tetragonal hafnium zirconate in P-4m2, tetragonal, ε_[001] = -0.5%, uniaxial by PET-OMAD-S (machine-learned potential) (remark: without LO-TO splitting) => ω_max(Γ) 643 cm-1
cubic LiMg2Pt in Fm-3m, cubic, under biaxial strain of -1% in the (001) plane by PET-OMAD-S (machine-learned potential) => lowest ω_opt(Γ) (< 0 if imaginary) 160.6 cm-1
monoclinic hafnium(IV) oxide by LDA (remark: doubtful: it includes the strain energy of another functional's geometry) => relative energy vs. the P42/nmc polymorph -42.62 meV per atom
AgAlCl4 in P-42c by PBEsol (remark: without LO-TO splitting) => ω_max(Γ) 497 cm-1
ScTaMn4 in P-6m2, +2.4% biaxial strain in the (0001) plane, other dimensions held by PBEsol => DOS within ~0.4 eV of EF 1.359 states/eV per atom, strain energy 22.14 meV per atom, half-trace of the in-plane stress tensor (compression negative) 11.16 GPa
tetragonal AgIn2Sn2 in I4/mmm, tetragonal, ε_[110] = +1%, uniaxial by PET-OMAD-S (machine-learned potential) => V/N 23.9 Å³/atom
ScInGa2O6 in R3, +2.4% biaxial strain in the (0001) plane, other dimensions held by PBE => total (electronic + ionic) dielectric constant 21.4
BiFeO3 in R3m by SevenNet-l3i5 (machine-learned potential) => V/N 13.4 Å³/atom; vs lab value: BiFeO3 (R3c): volume = 12.36 Å³/atom (296 K, diffraction)
trigonal HfSSe in P3m1, trigonal by PBE+D3(BJ) => V/N 22.9 Å³/atom
WMo3S3Te5 in Cm, +2.4% shear strain between [010] and [001] by r2SCAN+rVV10 => average nearest-neighbour interatomic distance 2.527 Å, minimum first-shell distance around W 2.381 Å, first-shell W bond distance (max.) 2.381 Å
tetragonal Rb2CaH4 in I4/mmm, tetragonal, under biaxial strain of -3% in the (110) plane by WC => lowest ω_opt(Γ) (< 0 if imaginary) 60.11 cm-1
trigonal Ce2TiO6 in P-3m1, trigonal by optB88-vdW (remark: doubtful) => hole effective mass mh* harmonically averaged over directions 1.011 mₑ